We ran DSH+SOC on PbLaLiSeTe2 (Cmcm) and found that its calculated band gap is 1.56 eV. In the lab, unstrained VO2 (Pnma) shows a volume of 11.21 Å³/atom (diffraction). When paramontroseite vanadium dioxide (+2% biaxial strain in the (001) plane) is calculated with HISS, the volume is 10.8 Å³ per atom. When Br1 Cl5 In1 Li1 Na2 (P1, #1) is calculated with DFT-PBEsol, the mean electron mass is 0.75 electron masses. When Pt$_7$Ag (Fm-3m) is calculated with DFT-PBEsol, the bulk modulus is 266 GPa. We ran PET-MAD-S 1.6 (machine-learned potential) on In5Ga2P5As2 (R3m) (-1.5% biaxial strain in the (0001) plane) (remark: without LO-TO splitting) and found that its top optical phonon is 366 cm⁻¹. We ran MS-PBEl on Mg$_2$CdHgSe$_4$ (I-42m) and found that its hole mass (harmonic mean over directions) is 0.340 m_e. We ran DFT-r2SCAN on LaYOs$_2$Ge$_2$Si$_4$ (Amm2) and found that its energy of formation is -0.61 eV per atom. When AlGaS2Se (Cm) is calculated with DFT-HSE06, the volume is 23.2 Å³ per atom. We ran DFT-PBEsol on LiPd$_2$Au$_9$ (P-3m1) (remark: without LO-TO splitting) and found that its top optical phonon is 300 cm⁻¹. We ran DFT-HSE06 on MgZrTeO$_6$ (P312) (+3% biaxial strain in the (11-20) plane) and found that its calculated smallest direct gap is 4.407 eV, its energy relative to the unstrained cell is 9.417 meV/atom and its mean in-plane stress, positive in tension is 2.664 GPa. We ran DFT-r2SCAN on SrAgI$_6$ (P-1) and found that its density of states within about 0.4 eV of the Fermi level is 0.358 states/eV per atom. When Nb (Im-3m) (+2% biaxial strain in the (001) plane) is calculated with DFT (LDA), the density of states within about 0.2 eV of the Fermi level is 1.518 states/eV per atom, the mean Fermi velocity is 5.517 10⁵ m/s, the energy relative to the unstrained cell is 9.229 meV/atom and the mean in-plane stress, positive in tension is 3.818 GPa.